Calculated properties

According to DFT-r2SCAN, orthorhombic SnSi2O6 [C222] (remark: doubtful: the cell and its end members may not have kept one structure) has an alloy formation enthalpy from the P6222 parent compounds SiO2 and SnO2 of 3.000 meV/atom.
According to DFT-r2SCAN, MgTi4InN2 [P-6m2] has a volume of 14 A^3/atom.
At the SCAN level, the (10-10) surface of hexagonal YH3O3 [P63/m] (10.8 Å film) shows an electron affinity χ of 1.5 eV.
According to r²SCAN+SOC, the (111) surface of Zr6In2N [Fm-3m] (20.6 Å film) has an E_vac − E_F of 4.1 eV.
According to DFT-r2SCAN, the (110) surface of B2 ScAg [Pm-3m] (9.6 Å film) has a density of electronic states g(E) within roughly 0.2 eV on either side of the Fermi level of 0.956 states/eV per atom.
At the r²SCAN+D4 level, a neutral vacancy on the phosphorus sublattice (V_P) (site 2 of 3) in rhombohedral In8P3As5 [R3m] (48 atoms per supercell) (remark: doubtful) shows a total spin moment m_s of the cell of 0.333 Bohr magnetons and a largest local magnetic moment (spin contribution) of 0.037 Bohr magnetons.
According to DFT-PBEsol, orthorhombic Pd3La3Ge (010) [Imm2] (thickness t = 4.3 Å) has a calculated bandgap energy of 0.0 eV.
At the r²SCAN+SOC level, hafnium incorporated on the scandium sublattice (Hf_Sc) (8-fold site) in rhombohedral Ni2CoIrSc4 [R-3m] (1 of 16 replaced) shows a density of electronic states g(E) within roughly 0.4 eV on either side of the Fermi level of 0.620 states/eV per atom.
At the DFT-PBEsol level, a neutral vacancy on the lanthanum sublattice (V_La) in monoclinic ZnLaF5 [C2/c] (28 atoms per supercell) shows a calculated maximum gap around the Fermi energy of 5.416 eV and a calculated gap between the highest occupied and lowest unoccupied levels of 0.000 eV.
At the DFT-r2SCAN level, platinum incorporated on the scandium sublattice (Pt_Sc) in wolframite-type TaScO4 [P2/c] (1 of 4 replaced) shows a total spin moment m_s of the cell of 1 Bohr magnetons and a largest local magnetic moment (spin contribution) of 0.566 Bohr magnetons.
At the DFT-r2SCAN level, tetragonal ZrS [P4/nmm] shows a volume of 18 A^3/atom. Measurements on it find a volume of 19.88 Å³/atom (diffraction).
According to DFT-HSE06, Ag2Cr2O7 [P-1] (remark: doubtful: a label or description may not fit the structure that was computed) has a calculated maximum gap around the Fermi energy of 2.461 eV and a calculated gap between the highest occupied and lowest unoccupied levels of 2.461 eV.
At the DFT-PBEsol level, a neutral vacancy on the barium sublattice (V_Ba) in tetragonal Cu3PdBa2Sb4 [P-4m2] (30-atom cell, μ_i = μ_i(pure element)) shows a defect formation energy of 3.8 eV.
At the DFT-r2SCAN level, the (010) surface of Ti4Mo3 [Cm] (6.3 Å film) shows a nearest-neighbor distance averaged over all atoms of 2.551 Å, a height difference between the highest and lowest nuclei in the film of 4.722 Å and a minimum interatomic distance of 2.447 Å.
At the PET-OMat-S (machine-learned potential) level, tetragonal Ga4Cu8Mn2TiHf [I4/mmm] shows a volume of 14 A^3/atom.
At the r²SCAN+SOC level, cubic CoIrHfSc (110) [F-43m] (thickness t = 4.5 Å) shows a surface energy per unit area of 2.0 J/m^2.
According to DFT-r2SCAN, neutral niobium on the titanium site (Nb_Ti) (site 2 of 2) in rhombohedral NbTi2Zr2N5 [R3m] (40 atoms per supercell) (remark: doubtful: the cells may differ in a second way, such as a distortion that only some of them made, so their differences needn't come from the stated change) has a maximum host-atom displacement of 0.128 Å.
According to PET-OMAD-S (machine-learned potential), a neutral vacancy on the niobium sublattice (V_Nb) in cubic Zn4NbTi [F-43m] (24-atom cell, μ_i = μ_i(pure element)) has a defect formation energy of 1.9 eV.
At the r²SCAN-L level, the neutral carbon interstitial (C_i) in rhombohedral Y3N2 [R-3m] (35 atoms per supercell) shows a density of electronic states g(E) within roughly 0.4 eV on either side of the Fermi level of 0.524 states/eV per atom.
According to DFT-r2SCAN, trigonal Ti2ScCa2BaO9 [P-3m1] (remark: doubtful: the cell and its end members may not have kept one structure) has an alloy formation enthalpy from the P-3m1 parent compounds Ba3ScTi2O9 and Ca3ScTi2O9 of 12.17 meV/atom.
According to DFT-HSE06, rhombohedral Cu2MgSe2 [R-3m] has a calculated smallest direct gap of 1.332 eV.
According to MACE-MPA-0 (machine-learned potential), CsRbRuCl4Br2 [I-4m2] has a volume of 33 A^3/atom.
According to DFT-r2SCAN, orthorhombic NiTi3 [Cmcm] has an a of 6.505 Å, a unit-cell edge length b of 9.270 Å, a c of 4.047 Å, a density of 5.506 g/cm3, a nearest-neighbor distance averaged over all atoms of 2.568 Å and a minimum interatomic distance of 2.504 Å.
At the MS1 level, sulfur incorporated on the fluorine sublattice (S_F) (site 3 of 3) in monoclinic Ge2SnF8 [C2/m] (1 of 24 replaced) (remark: doubtful: it includes the strain energy of another functional's geometry) shows an energy of substitution of 3.9 eV.
According to DFT-HSE06, Zr4Fe2Pt2Sb3As [C2] has a density of 9.364 g/cm3, a nearest-neighbor distance averaged over all atoms of 2.594 Å, an a of 13.60 Å, a unit-cell edge length b of 6.176 Å, a c of 6.161 Å and a lattice angle β of the conventional cell of 116.4 deg.
According to DFT-HSE06, a neutral vacancy on the manganese sublattice (V_Mn) in monoclinic Mn2MgCl6 [C2/m] (36 atoms per supercell) (remark: not the ground state) has a calculated maximum gap around the Fermi energy of 2.252 eV, a calculated gap between the highest occupied and lowest unoccupied levels of 1.254 eV, a total spin moment m_s of the cell of 33 Bohr magnetons and a largest local magnetic moment (spin contribution) of 4.601 Bohr magnetons.
According to DFT-PBEsol, Fe substituting for Co (next to 8 Co and 4 Rh) in Rh4Co5 [I4/mmm] (1 in 15) has an energy of substitution of -0.1 eV.
According to DFT-r2SCAN, silver incorporated on the rhodium sublattice (Ag_Rh) in cubic AlRhY4 [F-43m] (1 of 4 replaced) has an energy of substitution of 1.7 eV.
According to r²SCAN+D3(BJ), triclinic In2K2I5Br [P1] has an alloy formation enthalpy from the R3 parent compounds KInI3 and KInBr3 of 3.225 meV/atom.
At the DFT-r2SCAN level, Ta4NbMo [Amm2] shows a mean interatomic distance between tantalum and its 8 nearest neighbouring atoms of 2.849 Å.
At the DFT-r2SCAN level, cubic InNiCoHf [F-43m] shows a density of electronic states g(E) within roughly 0.4 eV on either side of the Fermi level of 0.299 states/eV per atom, a spin polarisation of the electronic states near the Fermi level of 19.78 % and a largest local magnetic moment (spin contribution) of 1.565 Bohr magnetons.
According to DFT-PBEsol, cubic TaTlRa2O6 [Fm-3m] has an electron effective mass m* of 0.34 m_0.